First-principles data

| Formula | Space group | Case | Theory | Remark | Ionization potential (IP) [eV] | measured |
|---|---|---|---|---|---|---|
| tetradymite-type Sb2SeTe2 | R-3m | sheet, 3 layers | PBE+D3(BJ) | - | 4.6 | - |
| Ge2SSe | Pmc21 | sheet, 1 layer | optB86b-vdW | - | 4.8 | Ge2SSe (alloy, Pnma): ionisation energy = 5.6 eV (XPS) |
| rutile stannic oxide | P4_2/mnm, no. 136 | (001) facet, film 9.6 angstroms in thickness | vdW-DF-cx | - | 6.7 | SnO2 (P42/mnm): ionisation energy = 8.6 eV |
| zinc-blende CdS | F-43m | (110) surface, 10.5 Å film | DFT-PBE | - | 6.0 | CdS (phase not stated): ionisation energy = 6.7 eV (single crystal, (110) face, 1x1 surface) |
| α-quartz GeO2 | P3221 | (0001) surface, 5.8 Å film | DFT-PBE | - | 8.2 | - |
| SnO | Pmn21 | sheet, 2 layers | DFT (LDA) | - | 5.4 | SnO (P4/nmm): ionisation energy = 4.65 eV (film, p-type, measured in air, photoelectron spectroscopy in air) |
| BiSbSe2Te | R3m, no. 160 | freestanding sheet, number of layers: 1 | PBE+D3(BJ) | doubtful | 5.6 | - |
| rock-salt PbSe | Fm-3m | (001) surface, 9.2 Å film | DFT-PBEsol | - | 4.5 | - |
| ZnSn3O4 | - | freestanding sheet | HSE06@PBE | doubtful | 6.0 | - |
| ordered AlP0.25As0.5Sb0.25 | R3m, no. 160 | (11-20) facet, film 8.1 angstroms in thickness | HSEsol | - | 5.6 | - |
| B2NP | P3m1 | (11-20) surface, 8.7 Å film | HSE06@PBE | - | 5.1 | - |
| GaSBr | - | freestanding sheet | DFT-PBEsol | - | 6.3 | - |